Formula, Space group, Case, experiment, Method, Remark, Result
GaAl2P2As, I-4m2, -, -, LDA, doubtful, me* 0.33 mₑ
AlBAs2, P-4m2, -, -, PBEsol on HSE06 bands + SOC, -, "directionally averaged electron mobility at 300 K 197.8 cm2/V·s; 300 K electron mobility parallel to the basal plane 169.2 cm2/V·s; μe,∥c (300 K) 255.0 cm2/V·s; average in-plane electron mobility at 300 K (strain plane) 169.2 cm2/V·s; electron mobility μ⊥ (perpendicular to the strained plane, T = 300 K) 255.0 cm2/V·s; hole mobility in the ab plane at 300 K 864.7 cm2/V·s"
IrRhAg2, P3m1, -, -, PBEsol, -, frequency of the lowest Γ-point optical mode (negative values denote imaginary frequencies) 56.64 cm^-1; phonon-limited basal-plane resistivity at 300 K 11.32 μΩ cm; phonon contribution to the c-axis resistivity at 300 K 16.18 μΩ cm; dimensionless electron–phonon coupling λel-ph 0.305; conduction-electron mean free path at 300 K 7.905 nm
Heusler LiIrGa2, -, -, "band gap = 0 eV (a metal, no gap)", PBEsol, -, calculated band gap 0.0 eV
L12 ZrIr3, -, -, -, optB88-vdW, -, density of states within about 0.2 eV of the Fermi energy 0.678 states/eV per atom; average Fermi velocity 5.306 10⁵ m/s
AlAs, -, biaxially strained by +1.5% in the (110) plane, -, r2SCAN+D3(BJ), -, energy relative to the unstrained structure 5.135 meV atom⁻¹; avg. in-plane stress (+ = tension) 2.434 GPa
marcasite-type OsP2, Pnnm, -, -, PBEsol, -, incompressibility 230 GPa
B1 BaSe, -, at a pressure of 1.5 GPa, -, optB88-vdW, -, me* 0.37 mₑ
tetragonal PbTiO3, P4mm, -, -, LDA, -, calculated band gap 1.6 eV
SnSi3, P-4m2, "+1.5% biaxial strain in (001), no Poisson relaxation", -, r2SCAN, -, energy relative to the unstrained structure 5.829 meV atom⁻¹; avg. in-plane stress (+ = tension) 2.574 GPa
hexagonal WC, -, at a pressure of 2.5 GPa, -, LDA, -, "density of states within about 0.2 eV of the Fermi energy 0.149 states/eV per atom; polarization-averaged intraband plasma energy 3.460 eV; intraband plasma energy for polarisation parallel to the basal plane 3.522 eV; intraband plasma energy for polarisation parallel to the c axis 3.333 eV; product of resistivity and electron mean free path, averaged over directions 23.48 10⁻¹⁶ Ω m²; (ρλ)_ab 22.13 10⁻¹⁶ Ω m²"
1T-SnSe2, P-3m1, -, "optical gap = 1.21 eV (300 K, piezoreflectance)", GW (G0W0 from PBE), -, calculated band gap 0.7 eV